1. HfTi5C3N3 (Pm): PBE shortest distance from N to its first shell of neighbours 2.121 Å, longest distance from N to its first shell of neighbours 2.233 Å
2. SmMn2AlAs (I4mm): SevenNet-0 (machine-learned potential) bulk modulus 78 GPa
3. 2H-SiC (P63mc), biaxial ε∥ = +1.5%, (0001) plane: HSE06@PBE calculated band gap 3.33 eV; vs experiment: unstrained SiC (2H, P63mc): band gap = 3.2 eV
4. SnGe2N4 (Imma), biaxial ε∥ = +1%, (001) plane: PBEsol mean electron mass 0.15 m_e
5. GeSi2O6 (C2), biaxial ε∥ = +0.8%, (100) plane: PBEsol lattice constant a 8.630 Å, lattice constant b 4.971 Å, lattice constant c 5.555 Å, density 3.133 g/cm³, mean distance to the nearest neighbour 1.639 Å, shortest distance from Ge to its first shell of neighbours 1.740 Å
6. Zr2TaC3 (P-3m1): r2SCAN+rVV10 (remark: doubtful: it includes the strain energy of another functional's geometry) energy of formation -1.00 eV/atom
7. antifluorite Rb2S: PBE calculated band gap 1.96 eV
8. Ga2PAs (P3m1), P = 4.5 GPa: GW (G0W0@PBEsol) calculated smallest direct gap 1.729 eV; vs experiment: GaP0.5As0.5 (alloy, F-43m): smallest direct gap = 2.04 eV (polycrystal, 1e+17 carriers per cm³, 300 K, electroreflectance)
9. SnSSe, 2D sheet, strained +1.5% along both in-plane axes: PBE+SOC (remark: doubtful) electron affinity 5.18 eV
10. Al6MoO12 (R-3): PBEsol (remark: without LO-TO splitting) top optical phonon 846 cm-1
11. In5AlAs6 (Cm), -3% uniaxial strain along [100]: PET-OMat-S (machine-learned potential) energy relative to the unstrained cell 6.154 meV/atom, uniaxial stress, positive in tension -2.352 GPa
12. Pb2CGe (P-4m2): PBEsol density 8.391 g/cm³, mean distance to the nearest neighbour 2.453 Å, lattice constant a 4.013 Å, lattice constant c 6.133 Å, mean distance from the Pb site to its 2 nearest neighbours 2.371 Å
13. HfZrCN (P2/m), initial space group P2/m, form 2: SevenNet-0 (machine-learned potential) energy of formation -1.40 eV/atom
14. GeSi9 (I-4): r2SCAN calculated band gap 0.77 eV
15. MnTe (R-3m): PBEsol (remark: doubtful) density of states within about 0.4 eV of the Fermi level 0.280 states/eV per atom
16. Na6NP (P-6m2): rSCAN (remark: doubtful: the gap is so narrow that the bands may be crossed or inverted) calculated smallest direct gap 0.107 eV
17. Pb2ZrTiO6 (Imm2): PBE volume 13.9 Å³/atom
18. Sn2Si6C7Ge (P3m1), biaxial ε∥ = +0.8%, (0001) plane: PBE lattice constant a 3.313 Å, lattice constant c 22.19 Å, density 4.429 g/cm³, mean distance to the nearest neighbour 1.975 Å, longest distance from Ge to its first shell of neighbours 2.412 Å, strain normal to the (0001) plane -0.314 %
19. TaWAs2 (Pmm2), uniaxial [001] strain of -1.5%, laterally clamped: r2SCAN density of states within about 0.2 eV of the Fermi level 0.366 states/eV per atom, mean Fermi velocity 4.780 10⁵ m/s
20. GaAl3As4 (P-3m1): PBEsol volume 18.4 Å³/atom
21. Mo6SnS8 (R-3), +1.6% uniaxial strain along [0001]: revTPSS calculated band gap 0.00 eV; vs experiment: unstrained Mo6SnS8 (R-3): band gap = 0 eV (a metal, no gap)
22. Sr2ZrTiO6 (P4/mcc): HSE03 calculated band gap 3.80 eV
23. Co3Sn2 (R-3m), biaxial ε∥ = +1.5%, (0001) plane: PBE net moment 0.27 μB/atom
24. InGa2P3 (Cmc21): PBEsol energy of formation -0.33 eV/atom